TiNi2Al [Fm-3m]
functional: PBEsol
mean atomic volume: 12.4 Å3/atom

InAuPdSn [P3m1]
functional: PBEsol
computed electronic band gap: 0.00 eV

galena (lead(II) sulfide), +3% biaxial strain in the (111) plane, other dimensions held
functional: PBEsol
computed minimum direct band gap: 0.380 eV
lab value: unstrained PbS (rocksalt, Fm-3m): smallest direct gap = 0.41 eV (300 K)

alpha-lithium aluminum oxide [R-3m]
functional: PBE
mean atomic volume: 8.3 Å3/atom
lab value: LiAlO2 (P41212): volume = 10.43 Å³/atom (345 K, diffraction)

zinc-blende indium(III) phosphide, at 2 GPa
functional: PBEsol
isotropic shear modulus μ (Hill approximation): 32.11 GPa
E$_{VRH}$: 84.45 GPa
C11: 103.1 GPa
C12: 62.48 GPa
C44: 43.68 GPa
lab value: InP (F-43m) at ambient pressure: shear modulus = 34 GPa, C11 = 102.2 GPa (single crystal, 298 K), C44 = 45.6 GPa (298 K); InP (cubic, F-43m) at ambient pressure: C12 = 58 GPa (single crystal, 298 K); InP (zincblende, F-43m) at ambient pressure: Young's modulus = 92 GPa (single crystal, 300 K, any direction within (111) plane, derived from measured elastic constants, ultrasound velocity)

AlB2-type YB2 [P6/mmm], at 4 GPa
functional: PBE
density of states within about 0.2 eV of the Fermi energy: 0.321 states/eV per atom
⟨v$_F$⟩: 6.051 10⁵ m/s

CaAlSiH [P3m1]
functional: PBEsol
remark: doubtful: the gap is so narrow that the bands may be crossed or inverted
computed electronic band gap: 0.14 eV

zinc-blende cadmium telluride, at 2 GPa
functional: PET-MAD-S 1.6 (machine-learned potential)
orientation-averaged phonon thermal conductivity at room temperature: 4.487 W/mK
mean κ$_{lat}$ of the monoisotopic crystal at room temperature: 4.576 W/mK
lab value: CdTe (cubic, F-43m) at ambient pressure: thermal conductivity = 6.3 W/(m K) (300 K)